Calculated properties

At the DFT-PBE level, ZrSn3S6Te2 (Cm) shows a cell volume per atom of 27.5 A^3/atom.
According to DFT-PBEsol, GaBP2 (P-3m1) has a cell volume per atom of 14.2 A^3/atom.
At the rigid-ion Morse (force field) level, TiGeO4 (Cmmm) (+0.5% biaxial strain in the (010) plane) shows a cell volume per atom of 10.0 A^3/atom.
At the MACE-MPA-0 (machine-learned potential) level, RuCo3Si8 (Cmmm) ((001) in-plane biaxial strain of -0.75%) shows a cell volume per atom of 13.4 A^3/atom.
When unstrained BaNi2P2O8 (R-3) is measured, the volume is 11.98 Å³/atom (173 K, diffraction). According to DFT-PBEsol, BaNi2P2O8 (R-3) ((10-10) in-plane biaxial strain of +0.5%) has a cell volume per atom of 11.8 A^3/atom.
At the DFT-PBEsol level, In4GaAs5 (R3m) (P = 2 GPa) shows a cell volume per atom of 26.3 A^3/atom.
Measurements on SbNbO4 (Pna21) find a volume of 13.47 Å³/atom (diffraction). At the SevenNet-0 (machine-learned potential) level, SbNbO4 (Cmmm) shows a cell volume per atom of 13.9 A^3/atom.
When unstrained In6PtGe2O9 (Fm-3m) is measured, the volume is 14.14 Å³/atom (293 K, diffraction). According to DFT-PBE, In6PtGe2O9 (Fm-3m) ((001) in-plane biaxial strain of +1%) has a cell volume per atom of 15.0 A^3/atom.
At the DFT-PBE level, Mg4TeSe3 (P-43m) shows a cell volume per atom of 28.7 A^3/atom.
At the SCAN level, RuCoNi2Si8 (Cmmm) (P = 12 GPa) shows a cell volume per atom of 12.4 A^3/atom.
When PdO (P42/mmc) is measured, the volume is 12.23 Å³/atom (diffraction). At the DFT-PBE level, PdO (F-43m) shows a cell volume per atom of 14.7 A^3/atom.
According to rSCAN, GaAlAsSb (P3m1) (-0.5% biaxial strain in the (0001) plane) has a cell volume per atom of 25.9 A^3/atom.
According to DFT-r2SCAN, Hf4ZrNbN6 (P3m1) ((0001) in-plane biaxial strain of -3%) has a cell volume per atom of 11.1 A^3/atom.
Experiment gives unstrained Nb3Pt (Pm-3n) a volume of 17.13 Å³/atom (diffraction). At the PET-OMAD-S (machine-learned potential) level, A15 Nb3Pt (Pm-3n) ((111) in-plane biaxial strain of -3%) shows a cell volume per atom of 16.5 A^3/atom.
According to DFT (LDA), Ga5Al3N3As5 (P3m1) has a cell volume per atom of 17.6 A^3/atom.
According to r²SCAN+rVV10, Sr2ZrTiO6 (I4/m) (at 2 GPa) has a cell volume per atom of 12.7 A^3/atom.
When Sn (Fd-3m) is measured, the volume is 34.19 Å³/atom (diffraction). At the PET-OMAD-S (machine-learned potential) level, alpha-Sn (Fd-3m) shows a cell volume per atom of 34.8 A^3/atom.
According to DFT-r2SCAN, Ca4HfN4 (P-1) ((100) in-plane biaxial strain of +2%) has a cell volume per atom of 17.3 A^3/atom.
As measured, unstrained RbCdGeAs2 (P-1) has a volume of 27.30 Å³/atom (173 K, diffraction). According to PET-MAD-S 1.6 (machine-learned potential), RbCdGeAs2 (P-1) (-1.2% uniaxial strain along [100]) has a cell volume per atom of 27.8 A^3/atom.
At the DFT (LDA) level, In3Ga2As5 (R3m) (-0.8% biaxial strain in the (11-20) plane) shows a cell volume per atom of 25.2 A^3/atom.
According to DFT-PBEsol, CdHgTe2 (P3m1) has a cell volume per atom of 34.4 A^3/atom.
According to GFN1-xTB (tight binding), In4P3As (Amm2) has a cell volume per atom of 26.9 A^3/atom.
According to DFT-PBE, Tl2Au2SnS4 (Ibam) has a cell volume per atom of 27.8 A^3/atom.
Experiment gives PdLi (Pm-3m) a volume of 13.31 Å³/atom (diffraction). At the DFT-PBEsol level, B2 PdLi shows a cell volume per atom of 12.9 A^3/atom.
According to DFT-r2SCAN, Au3CuSn4 (P2/m) (-2.4% biaxial strain in the (010) plane) has a cell volume per atom of 21.5 A^3/atom.
At the DFT-PBE level, LaCr2Cu4 (I4/mcm) shows a cell volume per atom of 16.8 A^3/atom.
According to MACE-MPA-0 (machine-learned potential), SrYCoO4 (I4mm) has a cell volume per atom of 12.5 A^3/atom.
At the DFT-PBE level, C15 CaPt2 (Fd-3m) (P = 1.5 GPa) shows a cell volume per atom of 18.9 A^3/atom.
At the MACE-MPA-0 (machine-learned potential) level, InAlO3 (C2/m) shows a cell volume per atom of 11.2 A^3/atom.
According to DFT-PBEsol, Ba3PbHf2O9 (P4/mmm) has a cell volume per atom of 14.8 A^3/atom.
Experimentally, Ag (P63/mmc) has a volume of 17.81 Å³/atom (diffraction). At the GFN1-xTB (tight binding) level, hcp Ag shows a cell volume per atom of 18.9 A^3/atom.
According to DFT-PBE, Ag3Cu3In2 (Pm) has a cell volume per atom of 16.7 A^3/atom.